DFT results

Calculations on LuCu2O4 in I41/a (ε_[001] = +2%, uniaxial) with GGA-PBEsol yield a V/N of 10.5 A^3/atom. Calculations on C10H8N2Se2 in P21/c (lattice fixed to that of C10H8N2S2) with rVV10 yield a nearest-neighbor distance averaged over all atoms of 1.258 Å and an avg. NN distance at the Se site (2 neighbors) of 1.916 Å. With r2SCAN meta-GGA, we obtain for MnZrO3 in R3c ((0001) in-plane biaxial strain of -0.75%) a largest atomic spin magnetic moment of 4.455 μ_B, a total energy per atom referenced to zero strain of 1.316 meV per atom and an average of the two in-plane principal stresses (tension taken as positive) of -2.261 GPa. Calculations on Y2HfTaZn12 in P-6m2 with MACE-MPA-0 (machine-learned potential) yield a lowest zone-centre optic mode frequency (negative when imaginary) of 51.24 cm-1. With HISS, we obtain for SnReS4 in C2/m (under 2 GPa pressure) a total magnetic moment per atom of 0.47 μ_B/atom. Calculations on LiLa2FeO6 in R-3 ((11-20) in-plane biaxial strain of -3%) with GGA-PBEsol (remark: not the ground state) yield a largest atomic spin magnetic moment of 2.192 μ_B, a total energy per atom referenced to zero strain of 16.58 meV per atom and an average of the two in-plane principal stresses (tension taken as positive) of -8.634 GPa. Calculations on Ruddlesden–Popper Sr3Ti2O7 in I4/mmm (biaxially strained by +1.5% in the (100) plane, cell otherwise fixed) with HSE06 hybrid DFT yield a theoretical smallest valence-to-conduction band gap at the same k-point of 3.701 eV, a total energy per atom referenced to zero strain of 5.762 meV per atom and an average of the two in-plane principal stresses (tension taken as positive) of 5.065 GPa. With MGGAC, we obtain for ZrSe3 (zirconium triselenide) in Cmcm ((010) in-plane biaxial strain of -1%) a theoretical band gap of 0.85 eV. As measured, unstrained ZrSe3 (P21/m) has a band gap of 1.1 eV (single crystal, 295 K, optical absorption). Calculations on CuGe4Se3Te2 in I4mm with GGA-PBEsol yield a formation energy from the elements of -0.09 eV atom⁻¹. Calculations on CuInSeS in Cc (P1 ordering, 67% unlike pairs) with PET-OMat-S (machine-learned potential) yield a V/N of 23.5 A^3/atom. Calculations on FeRh4AuGa2 in P4/mmm ((001) in-plane biaxial strain of -3%) with GGA-PBEsol yield a V/N of 13.6 A^3/atom. Calculations on Zr3W3Ir2 in Pmm2 with PET-MAD-S 1.6 (machine-learned potential) yield a Hill shear modulus of 91.07 GPa, a VRH Young's modulus of 235.6 GPa, an isotropic Poisson ratio (VRH) of 0.294, a longitudinal sound velocity vl (polycrystalline) of 4.639 km/s, a transverse sound velocity vt of the polycrystalline aggregate of 2.507 km/s and an elastic Debye temperature θD of 321.9 K.